Computed values

crystal  space group  system  theory  remark  calculated lowest direct bandgap [eV]  observed
CdPbSeTe  P3m1, no. 156  -  LAK  -  1.911  -
lithium aluminum hydride  P-43m, no. 215  (110) slab, 14.2 Å thick film  LDA  -  3.645  -
rock salt sodium bromide  Fm-3m, no. 225  (110) slab, 6.4 Å thick film  PBE  -  3.386  bulk NaBr (rock-salt, Fm-3m): band gap 7.5 eV (approximate)
calcium carbide-II  -  (010) slab, 4.1 Å thick film  PBE  -  3.449  -
Bi2GeTe4  R-3m, no. 166  nanosheet, 1 ML  r2SCAN+rVV10  -  1.347  bulk Bi2GeTe4 (R-3m): optical gap 0.23 eV (298 K)
CdO2Zn  Cm, no. 8  (010) slab, 5.1 Å thick film  HSE06  -  2.412  -
baddeleyite-type NOTa  -  (001) slab, 10.3 Å thick film  HSE06@PBE  -  3.170  bulk NOTa (P21/c): smallest direct gap 2.67 eV (powder, optical)
AsBaFZn  P4/nmm, no. 129  -  PBE  -  0.336  -
lithium zirconium nitride  P-3m1, no. 164  -  HSE06@PBE  -  3.707  -
C2SiTi  R3m, no. 160  (11-20) slab, 6.4 Å thick film  HSE03  -  1.496  -
sodium bismuth sulfide  R-3m, no. 166  (11-20) slab, 8.1 Å thick film  HSE06  -  2.700  NaBiS2 (alloy, Fm-3m): band gap 1.4 eV (nanostructure, optical absorption)
magnesium germanide  -  (111)-oriented film, ~11 Å thick, outermost Mg replaced by Ca  PBE  doubtful: the gap is so narrow that the bands may be crossed or inverted  0.041  -
Al4As3Sb  Cm, no. 8  -  HSE06@PBE  -  1.639  -
AlGaInSb3  P3m1, no. 156  (11-20) slab, 6.6 Å thick film  PBEsol  doubtful: the gap is so narrow that the bands may be crossed or inverted  0.390  -
AlAsInP  R3m, no. 160  (11-20) slab, 6.2 Å thick film  PBE  -  0.538  -
lithium niobate  -  (0001)-oriented film, ~9 Å thick, outermost Li replaced by H  PBE  -  3.545  -
BeSSe2Zn2  P3m1, no. 156  (11-20) slab, 5.7 Å thick film  HSE06  -  3.289  -
hafnium titanate  P21/m, no. 11  -  HSE03  -  5.013  -
InGaAlAs3  Imm2  -  HSE06  -  1.065  -
AsIn2P  P3m1, no. 156  (11-20) slab, 4.2 Å thick film  PBE0@PBE  -  3.251  -
stishovite (silica)  P42/mnm, no. 136  (100) slab, 10.6 Å thick film  PBE0@PBE  -  7.275  bulk SiO2 (P42/mnm): optical gap 8.75 eV (single crystal, 290 K, optical absorption threshold)
zirconia  Pca21, no. 29  -  PBE0@PBE  -  6.750  ZrO2 (monoclinic, P21/c): smallest direct gap 5.3 eV (electron energy loss spectroscopy)
GeO4Ti  Cmmm, no. 65  (100) slab, 6.4 Å thick film  PBEsol  -  2.635  -
Pt4S7Se  P3m1, no. 156  nanosheet, 1 ML  HSE06  -  2.754  -